Simulation summary

| Formula | Space group | System | Theory | Remark | Theoretical electronic band gap [eV] | observed |
|---|---|---|---|---|---|---|
| 1T-PtTe2 | - | ε_biax = -0.8% in the (0001) plane | PBEsol | doubtful: it relaxed to a cell whose proportions differ from the given one's by over 8% | 0.00 | PtTe2 (layered 1T, P-3m1): band gap = 0.5 eV (monolayer, scanning tunneling spectroscopy) |
| HgZn2SSe2 | Imm2 | - | HSE06 | - | 1.41 | - |
| NbSnS2Se2 | P-3m1 | ε_biax = -2.4% in the (0001) plane | r2SCAN | - | 0.00 | - |
| YAl2Ge2 | P-3m1 | - | HSE06 | - | 0.00 | - |
| Ca2Co2BSi | Immm | ε_biax = -3% in the (100) plane | LDA | - | 0.00 | - |
| SiO2 | Ibam | - | r2SCAN | - | 6.44 | SiO2 (amorphous): band gap = 8.9 eV (approximate) |
| NiAuPb2 | P-3m1 | - | r2SCAN+rVV10 | - | 0.00 | - |
| Tl2PdCl3Br | Amm2 | +1.6% strain applied along the [001] axis | WC | - | 0.81 | - |
| La3CoSb | Pm-3m | - | HSE06 | - | 0.00 | - |
| B2NP | P3m1 | at 4 GPa | SCAN | - | 0.57 | - |
| Mn2Au3Cu | P4/mmm | - | PBEsol+DMFT | - | 0.00 | - |
| HfSn2S5Se | P3m1 | - | LDA | - | 0.51 | - |
| CdHgZnS3 | Pmm2 | - | PBEsol0 | - | 2.16 | - |
| TiMo7 | P4/mmm | - | LDA | - | 0.00 | - |
| Sc3MgAg2 | P4/mmm | - | HSE06 | - | 0.00 | - |
| zinc blende BP | F-43m | - | AM05 | - | 1.13 | band gap = 2.0 eV (298 K) |